First-principles data

crystal, symmetry, system, functional, remark, result, experiment
CuPd2V, I-4m2, -, AM05, -, net magnetization 0.2 μB/atom, -
Ge4PbSn, Imm2, -, HSE06, -, calculated Eg 0.0 eV, -
CdHg3S4, P-43m, at the lattice parameters of MgHg3S4, HSE06, -, calculated lowest direct band-gap energy E_dir 0.835 eV, -
InPd2Pt2, Immm, -, r2SCAN, -, enthalpy of formation -0.3 eV atom⁻¹, -
CdMg2O4Zn, Cm, -0.5% (001) biaxial strain, r2SCAN, without LO-TO splitting, top zone-centre optical mode 576 cm-1, -
MgV2S6, C2/m, -, r2SCAN, -, lattice parameter a 11.80 Å; lattice parameter b 4.194 Å; c lattice constant 8.521 Å; density 2.549 g/cc; avg. NN distance rNN 2.193 Å; β (conventional cell) 100.2 °, -
alpha-P2Zn, P4_32_12, "(001) biaxial strain, ε∥ = +3%, ε⊥ = 0", r2SCAN, -, avg. NN distance rNN 2.262 Å; shortest center-to-vertex distance in the P coordination polyhedron 2.196 Å; maximum first-shell bond length around phosphorus 2.463 Å, -
chalcopyrite CuGaSe2, -, +1% (100) biaxial strain, r2SCAN, -, cell volume per atom 22 Å³ per atom, "unstrained CuGaSe2 (I-42d): volume = 21.76 Å³/atom (293 K, diffraction)"